{"compound": "LiAgSn₂", "space_group": "P3̄m1", "method": "LDA", "remark": "doubtful: it includes the strain energy of another functional's geometry", "ΔH_f [eV atom⁻¹]": -0.11}
{"compound": "lithium nitride", "space_group": "P6/mmm", "system": "ε_biax = -0.5% in the (0001) plane", "method": "PET-OMAD-S+D3(BJ) (machine-learned potential)", "lowest zone-center optical phonon frequency (negative if imaginary) [cm^-1]": -117.6}
{"compound": "cubic perovskite barium ruthenate", "space_group": "Pm3̄m", "method": "GGA-PBE", "volume per atom [Å^3/atom]": 13.4, "experiment": "BaRuO3 (R-3m): volume 13.78 Å³/atom (diffraction)"}
{"compound": "FeCo₄", "space_group": "C2/m", "method": "WC", "net magnetic moment μ [Bohr magnetons per atom]": 1.78, "experiment": "Fe0.2Co0.8 (alloy): saturation moment per atom 1.95 μB"}
{"compound": "SnSiO4", "space_group": "Cmmm", "method": "HSEsol", "computed minimum direct band gap [eV]": 3.572}
{"compound": "ordered PtNiSi₀.₅Ge₁.₅", "space_group": "Pm", "method": "GGA-PBEsol", "electronic density of states near the Fermi level (within about 0.2 eV) [states/eV per atom]": 0.301}
{"compound": "Ba₂TiSnO₆", "space_group": "Amm2", "method": "GGA-PBEsol", "volume per atom [Å^3/atom]": 13.5}
{"compound": "Ba2NdFe3O7", "space_group": "Fmmm", "method": "PBE+U", "volume per atom [Å^3/atom]": 14.7}